Computed values

[DFT-LDA] orthorhombic Mg2Ir3Zn3 (010) (Amm2, #38), 17.8 Å film (remark: doubtful: it includes the strain energy of another functional's geometry): specific surface energy = 2.07 J/m2
[r²SCAN] tetragonal LaCoGa6 (P4/mmm, #123), neutral Ga vacancy (VGa) (next to 2 Co and 3 Ga), 32-atom cell, from the pure elements: formation enthalpy = 1.61 eV
[PET-OMat-S (machine-learned potential)] BeHgZn2S4 (R3m), Cd substituting for Zn (site 2 of 2), 1 in 8: substitutional energy = 0.53 eV
[HSE] AcPtI, neutral Ac vacancy (VAc) in a sheet, 24-atom cell (remark: doubtful): E_vac − E_F = 4.75 eV
[HSE] triclinic Mg2CdZn2Se5 (P1, #1), neutral Zn-on-Se antisite defect (ZnSe) (next to 1 Cd and 3 Mg), 30-atom cell, from the pure elements (remark: doubtful: it includes the strain energy of another functional's geometry): formation enthalpy = 5.63 eV
[HSE] MgLaPt (P4/nmm), (100) surface, 10.5 Å film: computed VBM–CBM gap = 0.00 eV
[rVV10] rhombohedral CdI2 (R-3m, #166), sheet, 2 layers: electron effective mass m* = 0.46 m_e
[BEEF-vdW] monoclinic Pd2AsTe (P21/c, #14), substitutional Ge on the As site (GeAs), 1 in 8 (remark: doubtful: it includes the strain energy of another functional's geometry): substitutional energy = -0.25 eV
[HSE] MgBeSe2 (I-42d), (110) surface, 6.0 Å film: average nearest-neighbor distance = 2.252 Å, height difference between the highest and lowest nuclei in the film = 4.500 Å, minimum interatomic distance = 2.128 Å
[r²SCAN] La2AuGe (P4/mmm): density of electronic states g(E) within roughly 0.4 eV on either side of the Fermi level = 0.765 states/eV per atom
[r²SCAN] Ag3Sn (Pm-3m), Au substituting for Ag, 1 in 24 (remark: doubtful): density of electronic states g(E) within roughly 0.4 eV on either side of the Fermi level = 0.275 states/eV per atom
[GGA-PBEsol] tetragonal Au2Cu3 (110) (I4/mmm, #139), 8.6 Å film: density of electronic states g(E) within roughly 0.2 eV on either side of the Fermi level = 0.322 states/eV per atom
[B3LYP] rhombohedral Sn2Ge2SeTe3 (R3m, #160): computed largest gap near E_F = 1.150 eV, computed energy gap between occupied and unoccupied states = 1.150 eV
[r2SCAN+SOC] tetragonal ScPd4As2 (P42/mnm, #136), substitutional Pb on the As site (PbAs), 1 in 8: substitutional energy = 1.15 eV
[HSE] alpha-CaF2, substitutional Pb on the Ca site (PbCa), 1 in 16: computed largest gap near E_F = 7.500 eV, computed energy gap between occupied and unoccupied states = 7.500 eV; vs experiment: undoped CaF2 (Fm-3m): band gap = 12.0 eV
[GGA-PBEsol] monoclinic Ga5P3As2 (100) (C2, #5), 13.1 Å film: specific surface energy = 1.14 J/m2
[HSE] RuCuZn2 (Fm-3m), (110) surface, 4.2 Å film: computed VBM–CBM gap = 0.00 eV
[r²SCAN] rhombohedral Mg2Hf2Pt3 (R-3m, #166), substitutional Zr on the Hf site (ZrHf), 1 in 8: unit cell dimension a = 4.604 Å, c lattice constant = 21.68 Å, average of the 13 shortest interatomic distances from the doping site = 3.048 Å, relative variation of the volume per atom = 0.171 %
[HSE] cubic Rb2CoF6 (Fm-3m, #225) (remark: doubtful: the run may have ended in a false, metastable or unconverged electronic or spin state): highest spin magnetic moment among all atomic sites = 1.003 μ_B
[r²SCAN] tetragonal Pd3Al (101) (I4/mcm, #140), 4.4 Å film: specific surface energy = 1.55 J/m2
[GGA-PBEsol] tetragonal Hf3Si2 (100) (P4/mbm, #127), 14.0 Å film: E_vac − E_F = 3.90 eV
[MACE-MPA-0 (machine-learned potential)] Ag2ZnSiTe4 (I-42m), Al substituting for Si, 1 in 5: substitutional energy = -1.12 eV
[MS1] beta-AgAlO2, substitutional In on the Ag site (InAg), 1 in 8 (remark: doubtful: it includes the strain energy of another functional's geometry): substitutional energy = -0.65 eV
[PBEsol+SOC] hexagonal Pt2Cu (0001) (P63/mmc, #194), 6.6 Å film (remark: doubtful: it includes the strain energy of another functional's geometry): specific surface energy = 1.34 J/m2
[PET-MAD-S 1.6 (machine-learned potential)] UOs2 (P63/mmc), (10-10) surface, 4.7 Å film: specific surface energy = 2.67 J/m2
[PBEsol+SOC] tetragonal U2Co2Al (P4/mbm, #127): density of electronic states g(E) within roughly 0.2 eV on either side of the Fermi level = 1.807 states/eV per atom
[HSE] RbAlPH (P63mc), (11-20) surface, 4.0 Å film: conduction band minimum below the vacuum level = 1.08 eV
[optB88-vdW] fluorite-type PtIn2, substitutional Ta on the Pt site (TaPt), 1 in 8: density of electronic states g(E) within roughly 0.4 eV on either side of the Fermi level = 0.458 states/eV per atom
[r²SCAN] monoclinic Sc2Pd5Au5 (C2/m, #12), substitutional Cd on the Au site (CdAu) (next to 4 Au, 6 Pd and 2 Sc), 1 in 15: density of electronic states g(E) within roughly 0.4 eV on either side of the Fermi level = 0.306 states/eV per atom
[GGA-PBEsol] tetragonal MnCo2PdNi4 (P-4m2, #115): volume per atom = 11.2 Å³/atom
[BEEF-vdW] triclinic La6PtSe3S2 (P-1, #2), neutral Pt-on-La antisite defect (PtLa) (next to 2 Pt, 1 S and 3 Se), 36-atom cell, from the pure elements (remark: doubtful: it includes the strain energy of another functional's geometry): formation enthalpy = 2.02 eV
[r²SCAN] orthorhombic Mg2PtPd (Cmmm, #65), neutral Mg vacancy (VMg), 32-atom cell: density of electronic states g(E) within roughly 0.4 eV on either side of the Fermi level = 0.227 states/eV per atom